First-principles data

According to DFT (PBE), CdSe in P6$_{3}$/mmc, no. 194 has a volume of 23.8 Å3/atom. Measurements on CdSe (P63mc) find a volume of 28.05 Å³/atom (diffraction).

According to SevenNet-l3i5 (machine-learned potential), rock-salt TaN has a volume of 10.8 Å3/atom. In the lab, TaN (P6/mmm) shows a volume of 11.28 Å³/atom (diffraction).

At the DFT (LDA) level, AgScF$_{4}$ in P4/mmm, no. 123 (at 8 GPa) shows a volume of 14.5 Å3/atom.

At the DFT (PBE) level, W3MoGeSi7 in I4mm (+3% biaxial strain in the (110) plane) shows a volume of 14.5 Å3/atom.

At the PBE+D3 level, Cd$_{2}$SnZnO$_{4}$ in P4mm, no. 99 shows a volume of 15.4 Å3/atom.

According to DFT (PBEsol), AlNbO$_{2}$ in R$\bar{3}$m, no. 166 has a volume of 10.5 Å3/atom.

At the WC level, rock-salt ScN in Fm-3m shows a volume of 11.2 Å3/atom. In experiments on it, the volume is 11.46 Å³/atom (diffraction).

At the SevenNet-l3i5 (machine-learned potential) level, AgInHf$_{2}$O$_{6}$ in P4/mmm, no. 123 shows a volume of 13.6 Å3/atom.

According to PBE+D3(BJ), Ta$_{2}$NbTe$_{6}$ in Cm, no. 8 (+0.75% biaxial strain in the (100) plane) has a volume of 25.3 Å3/atom.

According to PET-MAD-S 1.6 (machine-learned potential), PdNiGe$_{2}$ in Pmn2$_{1}$, no. 31 (+2% uniaxial strain along [001]) has a volume of 14.9 Å3/atom.

At the PET-OMat-S (machine-learned potential) level, BaSnSTe in Pmm2, no. 25 shows a volume of 35.7 Å3/atom.

According to DFT (PBEsol), β-MoSi$_{2}$ in P6$_{2}$22, no. 180 (+2.4% uniaxial strain along [1-100]) has a volume of 13.4 Å3/atom. When unstrained MoSi2 (I4/mmm) is measured, the volume is 13.42 Å³/atom (diffraction).